First-principles data

With AM05, we obtain for Sn<sub>2</sub>GeSiO<sub>8</sub> [Cmm2, No. 35] ((001) in-plane biaxial strain of -1%) a volume of 10.5 Å³/atom.

With SevenNet-l3i5 (machine-learned potential), we obtain for Pd<sub>2</sub>Ni<sub>2</sub>GeSi [P-6, No. 174] (sheared by +3.6% between the [0001] and [1-100] axes) an energy relative to the unstrained cell of 2.936 meV/atom and a shear stress of 1.972 GPa.

With PET-MAD-S 1.6 (machine-learned potential), we obtain for MgCu<sub>5</sub>S<sub>3</sub>Se<sub>3</sub> [P3m1, No. 156] a shear modulus (Hill average) of 18.08 GPa, a Young's modulus (Hill average) of 50.27 GPa, an elastic constant C11 of 102.4 GPa, an elastic constant C12 of 66.00 GPa, an elastic constant C13 of 58.00 GPa and an elastic constant C33 of 117.8 GPa.

With PBE, we obtain for Sn<sub>3</sub>SiC<sub>2</sub> [P3m1, No. 156] (at p = 3 GPa) a volume of 18.4 Å³/atom.

Calculations on Mo<sub>2</sub>GeSi<sub>3</sub> [Amm2, No. 38] with PW91 yield a formation energy of -0.34 eV/atom.

With GLLB-SC, we obtain for a free-standing 2D crystal of In<sub>4</sub>TeS<sub>3</sub> (biaxially strained in plane by +3%) a calculated band gap of 2.69 eV.

With PBEsol, we obtain for NbMoN2 [P-6m2] (remark: doubtful: it includes the strain energy of another functional's geometry) a formation energy of -0.91 eV/atom.

With PET-OMat-S (machine-learned potential), we obtain for HfWN2 [P-6m2] (-3% uniaxial strain along [1-100]) an energy relative to the unstrained cell of 6.840 meV/atom and a uniaxial stress, positive in tension of -6.320 GPa.

Calculations on palladium [Fm-3m, No. 225] with RPBE yield a density of states within about 0.2 eV of the Fermi level of 2.311 states/eV per atom, a mean Fermi velocity of 2.643 10⁵ m/s, a shear modulus (Hill average) of 38.69 GPa, a Young's modulus (Hill average) of 106.8 GPa, an elastic constant C11 of 176.8 GPa and an elastic constant C12 of 133.4 GPa. As measured, it has a shear modulus of 43 GPa (polycrystal, 298 K, coarse-grained, ultrasonic), a Young's modulus of 121 GPa (fcc, 293 K, dynamic), a C11 of 227 GPa (fcc, 300 K) and a C12 of 176.1 GPa (0 K, adiabatic).

With PW91, we obtain for TaTiSi<sub>2</sub> [Cmmm, No. 65] a density of states within about 0.2 eV of the Fermi level of 0.555 states/eV per atom.

With PBE, we obtain for Ca<sub>3</sub>Fe<sub>4</sub>Ge<sub>4</sub> [I-42m, No. 121] a volume of 18.4 Å³/atom.

With PBE+rVV10L, we obtain for TiGaSb [Fdd2] (+2.4% biaxial strain in the (010) plane) a density of states within about 0.2 eV of the Fermi level of 0.380 states/eV per atom.

Calculations on Au2CuSn3 [C2/m] (+2% uniaxial strain along [010]) with MACE-MPA-0 (machine-learned potential) yield an energy relative to the unstrained cell of 1.130 meV/atom and a uniaxial stress, positive in tension of 0.824 GPa.

Calculations on Mg<sub>3</sub>SeTe<sub>2</sub> [P3m1, No. 156] with PBEsol+D3 (remark: doubtful: it includes the strain energy of another functional's geometry) yield a formation energy of -0.92 eV/atom.

With HSE06@PBE, we obtain for zinc blende aluminum arsenide ((001) in-plane biaxial strain of -1%) a calculated smallest direct gap of 2.595 eV. Measurements on unstrained AlAs (F-43m) find a smallest direct gap of 3.1 eV.

With PBE, we obtain for TiTaMo [Imma, No. 74] (remark: doubtful: it includes the strain energy of another functional's geometry) a formation energy of -0.05 eV/atom.

With PBE, we obtain for Sr<sub>3</sub>CdF<sub>8</sub> [Pm-3m, No. 221] a volume of 16.0 Å³/atom.

Calculations on MgCdZnO<sub>3</sub> [P3m1, No. 156] ((11-20) in-plane biaxial strain of +2%) with SevenNet-0 (machine-learned potential) yield an energy relative to the unstrained cell of 6.499 meV/atom and a mean in-plane stress, positive in tension of 4.578 GPa.

With PBE, we obtain for NbVO5 [Cm] an electron effective mass of 1.62 m_e.

With PBEsol, we obtain for V<sub>2</sub>Sn<sub>3</sub>S<sub>8</sub>Se<sub>2</sub> [P3m1, No. 156] a density of states within about 0.4 eV of the Fermi level of 0.424 states/eV per atom, a spin polarisation near the Fermi level of 72.24 % and a largest spin moment on one atom of 1.204 μB.

With HSEsol, we obtain for stishovite (silica) a calculated smallest direct gap of 7.456 eV. Experiment gives it an optical gap of 8.75 eV (single crystal, 290 K, optical absorption threshold).

Calculations on NaLaZr<sub>2</sub>O<sub>6</sub> [Imm2, No. 44] with PBEsol yield a lowest optical phonon at the zone centre (negative if imaginary) of -43.17 cm⁻¹.

With PBEsol, we obtain for Sc<sub>3</sub>AlN<sub>4</sub> [P2<sub>1</sub>/m, No. 11] (-3.6% biaxial strain in (001), no Poisson relaxation) a calculated band gap of 0.00 eV.

With PBE, we obtain for YSc<sub>3</sub>Al<sub>2</sub>N<sub>6</sub> [Cm, No. 8] (uniaxially strained by -1.5% along [001], zero transverse strain) a mean distance to the nearest neighbour of 2.060 Å, a shortest distance from Sc to its first shell of neighbours of 2.042 Å and a longest distance from Sc to its first shell of neighbours of 2.377 Å.

With PBE, we obtain for KBiO2 [R-3m] a hole mass (harmonic mean over directions) of 2.540 m_e, a shear modulus (Hill average) of 37.17 GPa, a Young's modulus (Hill average) of 94.18 GPa, an elastic constant C11 of 135.2 GPa and an elastic constant C12 of 45.20 GPa.

Calculations on K<sub>6</sub>CTe [P-6m2, No. 187] (with the lattice vectors of K<sub>6</sub>CSe) with PBE+D3 (remark: doubtful) yield a density of states within about 0.2 eV of the Fermi level of 0.383 states/eV per atom.

Calculations on In<sub>3</sub>AlPAs<sub>3</sub> [R3m, No. 160] with r2SCAN+D4 yield a calculated band gap of 0.94 eV.

Calculations on Cs<sub>2</sub>Pt<sub>3</sub>S<sub>2</sub>Se<sub>2</sub> [Fmm2, No. 42] (uniaxially strained by +3% along [100], zero transverse strain) with SevenNet-l3i5 (machine-learned potential) (remark: without LO-TO splitting) yield a highest zone-center phonon of 301 cm-1.

Calculations on 2H-silicon (+1% biaxial strain in (10-10), no Poisson relaxation) with LDA (remark: doubtful: the gap is so narrow that the bands may be inverted) yield a hole mass (harmonic mean over directions) of 0.263 m_e. In the lab, unstrained Si (phase not stated) shows a hole mass of 0.16 m_e (smallest effective mass).

Calculations on InSbAlAs3 [Imm2] with r2SCAN yield a volume of 28.4 Å³/atom.

Calculations on willemite-II silicon nitride [I-43d, No. 220] (at p = 15 GPa) with SevenNet-0+D3(BJ) (machine-learned potential) yield an enthalpy relative to the P63/m structure of -9.810 meV/atom.

Calculations on Ga<sub>5</sub>Al<sub>3</sub>P<sub>3</sub>As<sub>5</sub> [P3m1, No. 156] with PET-OMAD-S (machine-learned potential) yield a bulk modulus of 69 GPa.